DFT results

With MACE-MPA-0 (machine-learned potential), we obtain for MgCdZnS3 (space group P3m1) (remark: without LO-TO splitting) a highest zone-center phonon of 348 cm-1.

With HSE06+D3(BJ), we obtain for ScAlSb2S6 (space group R3m) (remark: without LO-TO splitting) a highest zone-center phonon of 398 cm-1.

With r2SCAN meta-GGA, we obtain for Cd4BeS5 (space group I-4m2) (remark: without LO-TO splitting) a highest zone-center phonon of 507 cm-1.

Calculations on YNiB2 (space group Amm2) (P = 6 GPa) with r2SCAN meta-GGA (remark: without LO-TO splitting) yield a highest zone-center phonon of 1053 cm-1.

Calculations on Cs2PdF6 (space group P-3m1) (at 5 GPa) with r2SCAN meta-GGA (remark: without LO-TO splitting) yield a highest zone-center phonon of 597 cm-1.

Calculations on NaTlCu2Te2 (space group P-3m1) with DFT (PBEsol) (remark: without LO-TO splitting) yield a highest zone-center phonon of 197 cm-1.

Calculations on CdP2O6 (space group P-31m) with DFT (PBEsol) (remark: without LO-TO splitting) yield a highest zone-center phonon of 880 cm-1.

Calculations on Ga3AlN3As (space group P3m1) with r2SCAN meta-GGA (remark: without LO-TO splitting) yield a highest zone-center phonon of 725 cm-1.

Calculations on Cs3H2F (space group Immm) (under biaxial strain of +1.5% in the (001) plane, other dimensions fixed) with DFT (PBEsol) (remark: without LO-TO splitting) yield a highest zone-center phonon of 597 cm-1.

Calculations on Ga3AlPN3 (space group Pm) (-1.6% strain applied along the [100] axis) with DFT (PBEsol) (remark: without LO-TO splitting) yield a highest zone-center phonon of 643 cm-1.

With PET-MAD-S 1.6 (machine-learned potential), we obtain for C15 TaV2 ((111) in-plane biaxial strain of +0.8%) (remark: without LO-TO splitting) a highest zone-center phonon of 315 cm-1.

With r2SCAN meta-GGA, we obtain for stannite Cu2HgSiTe4 (space group I-42m) (+1% biaxial strain in the (110) plane) (remark: without LO-TO splitting) a highest zone-center phonon of 345 cm-1.

Calculations on InGa4Sb5 (space group I-4) with PET-OMAD-S (machine-learned potential) (remark: without LO-TO splitting) yield a highest zone-center phonon of 211 cm-1.

Calculations on BeCdSn2P4 (space group I-4) with PET-OMAD-S (machine-learned potential) (remark: without LO-TO splitting) yield a highest zone-center phonon of 541 cm-1.

Calculations on rock-salt InAs (-1.5% strain applied along the [110] axis) with optB88-vdW (remark: without LO-TO splitting) yield a highest zone-center phonon of 112 cm-1. In the lab, unstrained InAs (zinc blende, F-43m) shows a highest zone-centre phonon of 218.7 cm⁻¹ (300 K, micro-Raman backscattering).

With rVV10, we obtain for BiSb3P4Te4 (space group P1) (remark: without LO-TO splitting) a highest zone-center phonon of 378 cm-1.

Calculations on KNa2ZnH5 (space group Immm) with r2SCAN meta-GGA (remark: without LO-TO splitting) yield a highest zone-center phonon of 1263 cm-1.

Calculations on CdZn2Te3 (space group Cc) ((001) in-plane biaxial strain of +1.5%) with DFT (PBEsol) (remark: without LO-TO splitting) yield a highest zone-center phonon of 176 cm-1.

Calculations on BaMgPH (space group P63mc) (-3% biaxial strain in the (0001) plane) with WC (remark: without LO-TO splitting) yield a highest zone-center phonon of 1165 cm-1.

Calculations on KLaSSe (space group R3m) with DFT (PBEsol) (remark: without LO-TO splitting) yield a highest zone-center phonon of 217 cm-1.

Calculations on InS (space group R-3m) (under +3% shear between [11-20] and [0001]) with rVV10 (remark: without LO-TO splitting) yield a highest zone-center phonon of 277 cm-1. When unstrained InS (Pnnm) is measured, the highest zone-centre phonon is 317.6 cm⁻¹ (single crystal, 300 K, Raman scattering).

With r2SCAN meta-GGA, we obtain for Cs2GeCl2Br2 (space group I4/mmm) (remark: without LO-TO splitting) a highest zone-center phonon of 135 cm-1.

With r2SCAN meta-GGA, we obtain for Bi2O2Te (space group I4/mmm) ((110) in-plane biaxial strain of +1.6%) (remark: without LO-TO splitting) a highest zone-center phonon of 401 cm-1.

With HSE06+D3(BJ), we obtain for In3GaSe3S (space group R3m) (remark: without LO-TO splitting) a highest zone-center phonon of 287 cm-1.